With revPBE, we obtain for rhodium silicide (RhSi) (P2_1/c, monoclinic) an energy of formation of -0.79 eV per atom. In the lab, RhSi (P213) shows a formation enthalpy of -122.17 kJ/mol.
Calculations on K3CdB5O10 (P21/c) with DFT-HSE06 (remark: it relaxed far from the starting structure) yield an energy of formation of -2.32 eV per atom.
With RPBE, we obtain for beta-cadmium tellurite (remark: it relaxed far from the starting structure) a lattice constant a of 8.027 Å, a lattice constant b of 14.776 Å and a lattice constant c of 11.586 Å. As measured, it has a = 7.458, b = 14.522, c = 11.046 Å (293 K, diffraction, on the paper's own axes).
With r2SCAN+rVV10, we obtain for zircon-type terbium phosphate a lattice constant a of 6.896 Å and a lattice constant c of 6.036 Å. When TbPO4 (I41/amd) is measured, a = 6.942, c = 6.064 Å (diffraction).
With optB86b-vdW, we obtain for magnesium chromite (MgCr2O4) (Fd-3m, cubic) a spin moment of Cr of 2.34 μB. As measured, MgCr2O4 (Fd-3m) has an ordered moment of 2.63 μB (for Cr, 4.2 K).
Calculations on beryllonite (NaBePO4) (P21/c) with PBE0 yield a volume of 10.8 Å³ per atom. As measured, NaBePO4 (P21/c) has a volume of 10.74 Å³/atom (diffraction).
Calculations on TbIG (terbium iron garnet) with B3LYP yield an elastic constant C33 of 260 GPa, an elastic constant C44 of 77.1 GPa and an elastic constant C66 of 77.1 GPa.
Calculations on NaClO3 (P213) with B3LYP yield a static permittivity of 5.4. As measured, it has a static permittivity of 5.76 (single crystal, constant stress).